Computed values

* Ba₄CaSn₃O₁₂ (#229): r²SCAN bulk modulus B 123 GPa
* Sr₂Pt₄Al₃Ge (#115): r²SCAN bulk modulus B 107 GPa
* ScFeGe (P4/nmm): r²SCAN bulk modulus B 107 GPa
* CaSc₅In₃ (#193): r²SCAN bulk modulus B 62 GPa
* Cu₂SnF₈ (#12): r²SCAN bulk modulus B 59 GPa
* AgIn₅S₈ (#5): r2SCAN+rVV10 bulk modulus B 35 GPa
* Ta₂Co₂AlSb (#122): r²SCAN bulk modulus B 184 GPa
* 4H-strontium manganite: r2SCAN+U bulk modulus B 140 GPa [observed: bulk modulus = 115.6 GPa (4-layer polytype, powder, synchrotron XRD in diamond anvil cell)]
* SrYAgF₆ (#163): r²SCAN bulk modulus B 52 GPa
* Au₂AsTe (#8): r2SCAN+rVV10 bulk modulus B 45 GPa
* Pt₃CuSn (#15): r²SCAN bulk modulus B 203 GPa
* Cu₂Au (#63): r²SCAN bulk modulus B 159 GPa
* NbV₂Au₂ (#139): r²SCAN bulk modulus B 147 GPa
* Ti₄WRu₃ (#123): r²SCAN bulk modulus B 222 GPa
* GeV4S8 (I-4m2): r²SCAN bulk modulus B 64 GPa [observed: GeV4S8 (F-43m): bulk modulus = 105 GPa (give or take 4, at room temperature, by x-ray diffraction under pressure, on a powder)]
* CoIr₃ (#187): r²SCAN bulk modulus B 327 GPa